F2 Pt1 S2 in C2/m, P = 4.5 GPa by r2SCAN+rVV10 → volume strain ε_V -11.83 %
Ag1 Cu1 Hf2 K2 O6 in Amm2 by DFT-r2SCAN → median optical transition energy 7.673 eV
Ba4 Bi2 S1 in I4/mmm by DFT-r2SCAN → hole effective mass m_h* harmonically averaged over directions 0.548 m_0
Cr3 Rh4 in I4/mmm, +1.5% equibiaxial strain in (001) by LAK → density of states within about 0.2 eV of the Fermi energy 0.962 states/eV per atom
Se1 Te3 Y8 in Amm2 by DFT-r2SCAN → lowest optical phonon frequency at Γ (imaginary shown as negative) 39.23 cm-1
Co5 Ir1 Ta1 W1 in Amm2 by DFT-r2SCAN → heat of formation -0.1 eV/atom
Cr1 Mn5 in Cmmm by DFT-PBEsol → atomic volume 11 Å3/atom
Al2 S3 in I4_1md, at the lattice parameters of Al2Se3 by mBJ+SOC → theoretical band-gap energy 4.1 eV [observed: unstrained Al2 S3 (wurtzite): band gap = 4.1 eV (298 K)]
Fe3Pd3Pt2 in Pmmm by TPSS → theoretical band-gap energy 0.0 eV
C24H56BiI9N4 in P-1, +1.5% uniaxial strain parallel to [010] by DFT-r2SCAN → theoretical band-gap energy 2.3 eV [observed: unstrained C24H56BiI9N4 (P-1): optical gap = 1.58 eV (absorption onset)]
anti-rutile Ti2N by DFT-HSE06 → density of states within about 0.2 eV of the Fermi energy 0.356 states/eV per atom
Cr1 Pd12 Sn3 in P4/mmm by SevenNet-l3i5 (machine-learned potential) → incompressibility 152 GPa
SnSi5 in R32 by DFT-PBEsol (remark: doubtful: the gap is so narrow that the bands may be inverted) → effective mass of electrons 0.27 m_0
rhombohedral AgSbTe2 by DFT-r2SCAN → incompressibility 54 GPa [observed: AgSbTe2 (Fm-3m): bulk modulus = 45 GPa]
S1 Se3 Sn1 Ti1 in Cm, ε_biax = +2% in the (100) plane, all other strains zero by DFT (LDA) → density of states within about 0.2 eV of the Fermi energy 0.351 states/eV per atom
SrNiF4 in Cmcm, on the lattice of SrHgF4 by DFT-HSE06 → theoretical band-gap energy 5.4 eV
C2 In1 Nb4 Sn1 in P-6m2 by DFT (LDA) → density of states within about 0.2 eV of the Fermi energy 0.489 states/eV per atom
Co3 Cu1 Nb2 in R-3m by DFT-r2SCAN → density of states within about 0.2 eV of the Fermi energy 1.235 states/eV per atom
Fe2 La1 Sn1 in P6_3/mmc by MACE-MPA-0 (machine-learned potential) → atomic volume 22 Å3/atom
Co1 Ni1 Ta1 in Cmcm by DFT-HSE06 → atomic volume 13 Å3/atom
Cd2HgS3 in Cc by DFT-PBEsol → θ_D^el 197.2 K
Ba2 Cu1 O7 Si2 in P-42_1m, P = 6 GPa by DFT-HSE06 → atomic volume 14 Å3/atom [observed: Ba2 Cu1 O7 Si2 (P-421m) at ambient pressure: volume = 15.19 Å³/atom (diffraction)]
Ag1 Ni1 Rh5 in R3m by PET-OMat-S (machine-learned potential) → atomic volume 14 Å3/atom
Ge1 Hg1 Se4 Sr1 in Ama2, P = 2 GPa by DFT-PBEsol → theoretical E_g (direct) 0.943 eV [observed: Ge1 Hg1 Se4 Sr1 (Ama2) at ambient pressure: optical gap = 2.42 eV (at an unstated temperature)]